{"compound": "Sn2GeC5", "space_group": "#38", "method": "HSE06", "computed band gap [eV]": 0.58}
{"compound": "β-Si3N4", "system": "-1.6% uniaxial strain along [0001]", "experiment": "unstrained Si3N4 (P63/m): highest zone-centre phonon = 1047 cm⁻¹ (Raman)", "method": "PBEsol", "remark": "without LO-TO splitting", "maximum zone-center phonon frequency (no LO-TO splitting) [cm⁻¹]": 1056}
{"compound": "Eu2O2Se", "space_group": "#164", "system": "on the lattice of Eu2O2S", "method": "PBEsol", "DOS within ~0.2 eV of E_F [states/eV per atom]": 1.800, "near-E_F spin polarization [%]": 99.93, "largest local spin magnetic moment μ_spin [μB]": 6.087}
{"compound": "CH7P7O4", "space_group": "#7", "method": "PET-OMat-S+D3(BJ) (machine-learned potential)", "cell volume per atom [Å3/atom]": 14.1}